First-principles data

ordered Hg0.75Cd0.25S (space group I-42m) | r2SCAN+rVV10 | total magnetic moment per atom: 0.00 μB/atom
LuCo2Si2 (space group Pbcm) | r2SCAN | maximum local magnetic moment: 0.77 μ_B | magnetization: 0.04 T | abs((N_↑ − N_↓)/(N_↑ + N_↓)) at E_F: 17 % | energy advantage of parallel spin alignment over the best alternative arrangement: -4 meV per magnetic atom
(111) ScHfB4 surface (space group Pmma) | r2SCAN | surface energy per unit area: 2.97 J/m2
LiAg2Ge (space group Fm-3m), spin-orbit: if heavy | r2SCAN | logarithmic moment ω_log of the Eliashberg spectral function at the r2SCAN level, after any spin-orbit correction: 7.8 meV | clean-limit London penetration depth (r2SCAN, with any spin-orbit correction): 36 nm | ξ_0 (clean limit, r2SCAN + any SOC correction): 1462 nm | r2SCAN λ⟨ω²⟩ with spin-orbit correction where applied: 94 meV²
Li5Al3B2Te10 (space group P1) | B3LYP | V/N: 31.7 Å3/atom
Y3AlC (space group Pm-3m) | r2SCAN | formation enthalpy: -0.53 eV atom⁻¹
trigonal GeSb2Te4 | HSE06 | calculated band gap: 0.52 eV
Ba3SiO (space group I4/mcm), temperature: 300, bands: hse06, doping: 20 | r2SCAN's bands fitted to HSE06's (with spin-orbit coupling) | E_g used (HSE06+SOC, < 0 for band overlap): 0.42 eV
BeB2C2 (space group Pmmn) | r2SCAN with the gap of HSE06, with independent particles | n_max at 1550 nm: 2.90
(10-13) Ti2SiC MAX phase surface | r2SCAN | surface energy per unit area: 2.38 J/m2
W2OsN (space group P4/nmm) | r2SCAN | incompressibility: 357 GPa
ordered In0.8Ga0.2P (space group I-4), bands: hse06, direction: fastest, kelvin: 300, field: 100, length: 50, height: 1.2 | ensemble Monte Carlo (on r2SCAN's valleys corrected by HSE06, with an input set by hand) (remark: with an input chosen by hand) | electron v_d,max: 2.52 10⁷ cm/s | applied field needed to bring electrons to 90% of their highest drift velocity: 9.9 kV/cm | field strength at which the electron drift velocity v_d peaks: 14 kV/cm | electron velocity roll-off from the peak field E_p to 2E_p: 32 % | electron drift velocity v_d at E = 100 kV/cm: 0.91 10⁷ cm/s | mean electron energy ⟨E⟩ (F = 100 kV/cm): 1.296 eV
glaserite-type Cs1.5Na0.5MoO4 | r2SCAN+rVV10 | V/N: 19.8 Å3/atom
ordered GeSiI0.5Br0.5 (space group P3m1) | HSE06 | calculated smallest valence-to-conduction band separation at the same k-point: 1.26 eV
YbGa2N2 (space group P63/mmc), (10-11) surface | r2SCAN | surface energy per unit area: 1.02 J/m2
TaS2 (space group R3m) | rev-vdW-DF2 | formation enthalpy: -1.12 eV atom⁻¹; vs measured: TaS2 (hexagonal): formation enthalpy -1.223 eV/atom (298 K)
CuInGe2N4 (space group I-4) | r2SCAN+rVV10 | incompressibility: 181 GPa
La6Ni6P16S (space group I-43m), (100) surface, no spin | r2SCAN | surface energy per unit area: 1.14 J/m2
Sr2SnO4 (space group P42/ncm) | r2SCAN | incompressibility: 123 GPa; vs measured: Sr2SnO4 (I4/mmm): bulk modulus 122 GPa (powder, synchrotron XRD in a diamond anvil cell)
OsW2Te4 (space group P1) | r2SCAN+rVV10 | incompressibility: 50 GPa
RbCrN2 (space group Fd-3m) | r2SCAN | V/N: 16.6 Å3/atom
ordered ZnHf0.5Ti0.5N2 (space group Pc) | r2SCAN | modulus of rigidity (G): 83 GPa | elastic modulus (E): 219 GPa
(0001) Ta6Zn7 surface (space group R-3m) | r2SCAN | surface energy per unit area: 2.25 J/m2
Pb4HfTiO8 (space group P-4b2) | r2SCAN with independent particles and HSE06's gap, where absorption reaches 1 per μm (remark: by direct transitions alone, 0.35 eV above the indirect gap) | photon energy at which the absorption coefficient reaches 1 μm⁻¹: 3.31 eV
Mg3Si2O5(OH)4 (space group P31m) | r2SCAN+rVV10 | formation enthalpy: -2.46 eV atom⁻¹; vs measured: Mg3Si2O5(OH)4 (chrysotile, antigorite): formation enthalpy -4360 kJ/mol (298.15 K)
DyCuAl3 (space group I4mm) | r2SCAN | D_calc: 5.68 g/cm^3 | decomposition energy ΔE_d (compound minus competing phases): -5 meV per atom | density of states at the Fermi level: 0.24 per eV per atom
K2MgFe(CN)6 (space group P21/c) | r2SCAN | V/N: 15.6 Å3/atom; vs measured: volume 15.98 Å³/atom (298 K, diffraction)
CaTh2O5 (space group P21/c) | HSE06 | V/N: 14.8 Å3/atom
Ti3Ru3As2P (space group P-6) | r2SCAN+rVV10 | V/N: 14.4 Å3/atom
Mn2Ru(CN)6 (space group P-31m) | r2SCAN | V/N: 14.1 Å3/atom
KBe2Bi2 (space group I4/mmm) | r2SCAN | modulus of rigidity (G): 15 GPa | elastic modulus (E): 40 GPa
Ca2SiO3(CN2) (space group P-62m), (10-11) surface | r2SCAN (remark: may be polar) | surface energy per unit area: 1.09 J/m2